r²SCAN run on DyFeB4 [Cmmm] (remark: 4f moments left out) finished: total magnetic moment per atom = 0.25 Bohr magnetons per atom
r²SCAN run on Sc3GaN (scandium gallium nitride) [#221] finished: bulk modulus = 119 GPa
Boltzmann equation in PET-MAD, on a structure that the potential relaxed and DFT didn't run on GaAlO3 (gallium aluminum oxide) [#12], temperature: 300 finished: MLIP-BTE fraction of phonon thermal conductivity arising from intermode tunneling at room temperature = 1.28 %, fraction of the scattering of heat-carrying phonons arising from four-phonon (4ph) processes at room temperature in a Boltzmann transport calculation with a machine learning interatomic potential (MLIP) = 3.2 %, phonon MFP at 50% of cumulative κ_L at room temperature from the Boltzmann transport equation with an MLIP = 62.2 nm, MLIP lattice thermal conductivity in the a direction at room temperature from the phonon BTE = 18.40 W/(m·K), lattice thermal conductivity along the b axis at room temperature from the Boltzmann transport equation with a machine-learning potential = 33.68 W/(m·K), lattice thermal conductivity along the c axis at room temperature (BTE, MLIP) = 22.12 W/(m·K)
GGA-PBEsol run on LiY2AlB8 (lithium yttrium aluminum boride) [#38], (131) surface finished: surface energy γ = 2.15 J/m2
r2SCANh run on ZnTa2O6 (zinc tantalum oxide) [#94] finished: calculated minimum direct band gap = 4.51 eV, calculated band-gap energy (incl. SOC) = 4.33 eV, density = 8.10 g/cm^3, energy relative to competing phases = 45 meV per atom [measured: ZnTa2O6 (Pbcn): band gap 4.36 eV]
r2SCAN+rVV10 run on Rb2ZrAs2 (rubidium zirconium arsenide) [#115] finished: density = 4.29 g/cm^3, energy relative to competing phases = 213 meV per atom, cohesive energy per atom = 3.39 eV/atom
HSE06 with independent particles, at long wavelengths run on NaLaPt2O6 (sodium lanthanum platinum oxide) [#31], wavelength: 193 finished: n(0) (HSE06, IPA) = 2.66, long-wavelength birefringence in the independent-particle approximation with HSE06 bands = 0.057
GGA-PBEsol run on W2Mo2C3 (tungsten molybdenum carbide) [#194] finished: enthalpy of formation = -0.12 eV/atom
r2SCAN+rVV10 run on LiAlGe6 (lithium aluminum germanide) [#2], (-111) surface finished: surface energy γ = 1.06 J/m2
r²SCAN run on Ni2AlSi3 (nickel aluminum silicide) [#122] finished: bulk modulus = 167 GPa
Boltzmann equation in PET-MAD, on a structure that the potential relaxed and DFT didn't run on NaScSe2 (sodium scandium selenide) [#166], temperature: 300, grain: 20 finished: MLIP-BTE fraction of phonon thermal conductivity arising from intermode tunneling at room temperature = 3.00 %, fraction of the scattering of heat-carrying phonons arising from four-phonon (4ph) processes at room temperature in a Boltzmann transport calculation with a machine learning interatomic potential (MLIP) = 13.0 %, phonon MFP at 50% of cumulative κ_L at room temperature from the Boltzmann transport equation with an MLIP = 14.4 nm, MLIP lattice thermal conductivity in the a direction at room temperature from the phonon BTE = 6.49 W/(m·K), lattice thermal conductivity along the b axis at room temperature from the Boltzmann transport equation with a machine-learning potential = 6.49 W/(m·K), lattice thermal conductivity along the c axis at room temperature (BTE, MLIP) = 2.35 W/(m·K)
r2SCAN+D4 run on AsP [#160] finished: enthalpy of formation = 0.07 eV/atom
r2SCAN+rVV10 run on Ga [Fm-3m] finished: density = 6.60 g/cm^3, cohesive energy per atom = 2.91 eV/atom, DOS(E_F) = 0.398 per eV per atom [measured: Ga (Cmce): density 5.907 g/cm³ (at STP), cohesive energy 2.78 eV per atom]
r²SCAN run on BaSiAt [I-4] finished: enthalpy of formation = -1.09 eV/atom
HSE run on ordered Sn0.5Ge0.5O2 [#109], temperature: 300 finished: maximum directional lattice thermal conductivity κ_lat at room temperature (BTE with HSE06 force constants) = 24.75 W/(m·K), directionally averaged lattice thermal conductivity κ_L of the isotopically pure crystal at room temperature from the HSE06 phonon BTE = 18.04 W/(m·K), relative contribution of four-phonon processes to the scattering of heat-carrying modes at room temperature, from the Boltzmann transport equation with HSE06 = 4.8 %, κ-weighted median phonon MFP (HSE06, BTE, 300 K) = 47.4 nm, lattice thermal conductivity along the a axis at room temperature from the Boltzmann transport equation with HSE06 = 13.98 W/(m·K), b-axis lattice thermal conductivity at room temperature (HSE06, phonon BTE) = 13.98 W/(m·K)
r²SCAN run on Ca2Mg(CO3)3 [C2] finished: density = 2.72 g/cm^3, energy relative to competing phases = 29 meV per atom, cohesive energy per atom = 5.95 eV/atom
r²SCAN run on Ho-Zr-Al compound Ho3Zr2Al4 [#193] finished: second-largest principal plasma energy ħω_p as a fraction of the largest = 0.64, solar absorptance α_s (flat surface) = 42 %, T_vis (daylight, 10 nm thick film) = 31 %, −ε′/ε″ (633 nm) = 0.24, R(633 nm) = 57 %, difference in %R between polarizations (λ = 633 nm) = 0 points
a learned potential, Reuss's bound at 300 K, on a structure that the potential relaxed and DFT didn't run on MgNi2Sb (magnesium nickel antimonide) [#225] finished: Reuss-averaged bulk modulus B_R at room temperature (ML potential) = 115.0 GPa
r²SCAN run on Ni5Ge3 (nickel germanide) [#15] finished: total magnetic moment per atom = 0.00 Bohr magnetons per atom
phonons alone in r2SCAN, at 300 K run on Ni-Zn-Al compound NiZnAl4 [#123], spin-orbit: if heavy finished: resistivity due to phonon scattering at room temperature, calculated with the r2SCAN functional and any correction for spin-orbit interaction = 7.61 μΩ-cm, electron MFP at room temperature (r²SCAN, incl. SOC correction if any) = 12.0 nm
r2SCAN+D4 run on GeS2 [#137] finished: volume = 22.4 Å^3/atom [measured: GeS2 (I-42d): volume 22.88 Å³/atom (diffraction)]
r²SCAN run on W-Be compound WBe2 [#227] finished: volume = 10.4 Å^3/atom
r2SCAN+rVV10 run on Pd-In compound PdIn [#198] finished: enthalpy of formation = -0.59 eV/atom [measured: PdIn (Pm-3m): formation enthalpy -122.8 kJ/mol (powder, 320 K, liquid-tin solution calorimetry)]
GGA-PBEsol run on KZnGa3P4 (potassium zinc gallium phosphide) [#156] finished: shear elastic modulus = 36 GPa, tensile modulus = 90 GPa